First-principles data

Q: What does PBEsol give for Rb2InBiI6 (R3) (at 1 GPa)?
A: The relative volume change is -7.224 %.

Task: estimate the PET-OMat-S (machine-learned potential) result for V3Pd2 (I4/mmm).
Answer: stiffness matrix element C44 61.52 GPa, Poisson's ratio νH in the Hill approximation 0.370, polycrystalline longitudinal sound velocity 5.258 km s⁻¹, S-wave velocity of the polycrystalline material 2.390 km s⁻¹ and ΘD (elastic) 331.4 K

Q: What does r²SCAN+rVV10 give for TiSTe (P-3m1) (-4.5% biaxial strain in the (0001) plane)?
A: The frequency of the lowest Γ-point optical mode (negative values denote imaginary frequencies) is 32.80 cm^-1.

Task: estimate the PET-OMat-S (machine-learned potential) result for Sc3Co6AlIn2 (C2/m).
Answer: G_Hill 61.53 GPa, Hill Young's modulus EH 159.8 GPa, Poisson's ratio νH in the Hill approximation 0.298, polycrystalline longitudinal sound velocity 5.481 km s⁻¹, S-wave velocity of the polycrystalline material 2.938 km s⁻¹ and ΘD (elastic) 400.9 K

Task: estimate the PBEsol result for In3Al4P7 (R3m).
Answer: frequency of the lowest Γ-point optical mode (negative values denote imaginary frequencies) 36.72 cm^-1

Q: What does r2SCAN give for Ti3Mg2 (R-3m) (-2.4% biaxial strain parallel to (0001), zero out-of-plane strain)?
A: The total magnetic moment per atom is 0.42 Bohr magnetons per atom.

Task: estimate the r2SCAN result for Mg3Pt2Ag (P4/mmm).
Answer: volume 16.3 Å^3/atom

Q: What does GAM give for cubic hafnia (Fm-3m)?
A: The volume is 11.0 Å^3/atom.
Measurements on it find a volume of 11.15 Å³/atom (diffraction).

Q: What does PBEsol give for CrNiSe2 (P-31m) (remark: not the ground state)?
A: The S-wave velocity of the polycrystalline material is 2.002 km s⁻¹ and the ΘD (elastic) is 267.7 K.

Task: estimate the r2SCAN result for GaIn4As5 (Cm).
Answer: mass per unit volume 5.502 g/cc, average nearest-neighbour interatomic distance 2.570 Å, a-axis length 14.11 Å, unit-cell edge length b 4.256 Å, length of lattice vector c 10.43 Å and conventional unit cell angle β 119.4 °

Q: What does rVV10 give for KrH2 (P42/mnm)?
A: The hole effective mass (harmonic mean over directions) is 3.043 mₑ.

Q: What does r2SCAN give for Ti5Ta (P-1)?
A: The formation enthalpy is 0.08 eV atom⁻¹.